- Ga₂GeTe (space group I4̄2d, No. 122): r²SCAN+rVV10 density 5.39 g/cm³, energy above competing phases -15 meV/atom, cohesive energy 3.38 eV/atom
- Tm₂Hg (space group Pnma, No. 62), (110)-oriented surface: r²SCAN+rVV10 surface energy 1.56 J/m²
- wurtzite cadmium sulfide: DFT (r2SCAN) volume 25.4 Å³ per atom [measured: volume = 25.12 Å³/atom (diffraction)]
- cotunnite HfO2 (space group Pnma): DFT (r2SCAN) density 11.76 g/cm³, energy above competing phases 116 meV/atom, cohesive energy 7.70 eV/atom [measured: HfO2 (phase not stated): cohesive energy = 7.98 eV per atom (atomization enthalpy at 298 K, from measured heats, thermochemical cycle); HfO2 (tetragonal, P42/nmc): density = 10 g/cm³ (high-temperature form)]
- Ag₂CdGeSe₃S (space group Cm, No. 8): G0W0 with spin-orbit coupling computed band gap 1.04 eV
- Fe₃Co₇ (space group C2/m, No. 12): r²SCAN+DMFT at 600 K with a fixed double counting, paramagnetic, from the conductivity under 0.5 eV plasma energy of the conductivity under 0.5 eV by DMFT 5.58 eV
- Au3GeP7 (space group P21/m): DFT (r2SCAN) volume 18.6 Å³ per atom
- FeGaO3 (space group R-3): r²SCAN+U shear modulus 96.6 GPa, Young's modulus 254 GPa